When GeSi5 (space group P3m1) (biaxially strained by -2.25% in the (0001) plane) is calculated with PET-OMAD-S (machine-learned potential), the atomic volume is 20 Å^3/atom. We ran r2SCAN+D3(BJ) on S2V (space group R3m) and found that its atomic volume is 17 Å^3/atom. When Al3AuSi2Y3 (space group P-62m) is calculated with HSEsol, the atomic volume is 19 Å^3/atom. We ran DFT-r2SCAN on BaGaPdSr (space group R3m) (under 2 GPa) and found that its atomic volume is 34 Å^3/atom. When Al2AuNb (space group P4/mmm) is calculated with MACE-MPA-0 (machine-learned potential), the atomic volume is 16 Å^3/atom. We ran DFT-r2SCAN on NbPt4Ta3 (space group Fmm2) and found that its atomic volume is 16 Å^3/atom. We ran rVV10 on HfS5TeTiZr (space group P1) and found that its atomic volume is 24 Å^3/atom. When Br4Si (space group I-42m) is calculated with r2SCAN+D3(BJ), the atomic volume is 34 Å^3/atom. In the lab, Br4Si (P21/c) shows a volume of 33.91 Å³/atom (147 K, diffraction). When CSi7 (space group Pmm2) is calculated with DFT-PBEsol, the atomic volume is 17 Å^3/atom. We ran SG4 on BaScAgSe3 (space group Cmcm) and found that its atomic volume is 24 Å^3/atom. We ran DFT (LDA) on AgCd2InS4 (space group I-42m) (-3% biaxial strain in the (001) plane) and found that its atomic volume is 23 Å^3/atom. When ScYPtGa (space group Amm2) is calculated with DFT-r2SCAN, the atomic volume is 21 Å^3/atom. When Na3F2Cl (space group P-3m1) is calculated with WC, the atomic volume is 16 Å^3/atom. We ran EAM (force field) on Pd2Ti3W (space group Cmmm) (remark: doubtful: it relaxed to a cell whose proportions differ from the given one's by over 8%) and found that its atomic volume is 17 Å^3/atom. We ran PET-OMAD-S (machine-learned potential) on Ba2MgO6Se (space group Fm-3m) and found that its atomic volume is 13 Å^3/atom. We ran r2SCAN+SOC on BaIn2 (space group Imma) and found that its atomic volume is 33 Å^3/atom. When BaCaMgTe3 (space group Cmcm) is calculated with DFT-r2SCAN, the atomic volume is 35 Å^3/atom. We ran DFT-r2SCAN on AgAlS2 (space group P3m1) and found that its atomic volume is 18 Å^3/atom. As measured, it has a volume of 18.14 Å³/atom (diffraction). We ran DFT-PBEsol on C11b Ge2Mo (uniaxial strain ∥ [001]: +1.6%) and found that its atomic volume is 15 Å^3/atom. In the lab, unstrained Ge2Mo (Pnma) shows a volume of 15.65 Å³/atom (diffraction). When Mo3Rh2Co (space group P-6m2) (at 2 GPa) is calculated with DFT-PBEsol, the atomic volume is 14 Å^3/atom. When Al3CuLa3Si2 (space group P-62m) is calculated with HSE03, the atomic volume is 22 Å^3/atom. We ran DFT-r2SCAN on Al2PAs (space group Pmc21) and found that its atomic volume is 22 Å^3/atom. We ran PET-OMat-S (machine-learned potential) on LiNi4Sb (space group F-43m) and found that its atomic volume is 13 Å^3/atom. We ran DFT-PBEsol on 15R-ZnS (space group R3m) (+1.2% uniaxial strain along [11-20]) and found that its atomic volume is 19 Å^3/atom. As measured, unstrained ZnS (15-layer polytype, R3m) has a volume of 19.85 Å³/atom (diffraction). When F4Ge (space group I-43m) (under 3 GPa) is calculated with PBEsol+D3(BJ), the atomic volume is 13 Å^3/atom. As measured, F4Ge (I-43m) at ambient pressure has a volume of 16.50 Å³/atom (diffraction). When Y2PdAg (space group Fm-3m) is calculated with vdW-DF2, the atomic volume is 24 Å^3/atom. We ran SevenNet-0 (machine-learned potential) on Rb4SeTe (space group P4/mmm) and found that its atomic volume is 49 Å^3/atom. When PbRhY (space group P4/nmm) is calculated with DFT-PBEsol, the atomic volume is 23 Å^3/atom. When Ba2Bi2O5 (space group P21/c) is calculated with MACE-MPA-0+D3(BJ) (machine-learned potential), the atomic volume is 19 Å^3/atom. When CGe8Si (space group Imm2) is calculated with GFN1-xTB (tight binding), the atomic volume is 22 Å^3/atom. When NiPtScZn (space group F222) is calculated with optPBE-vdW, the atomic volume is 15 Å^3/atom. When Al3AsSb2 (space group Imm2) (at 1.5 GPa) is calculated with DFT-r2SCAN, the atomic volume is 27 Å^3/atom.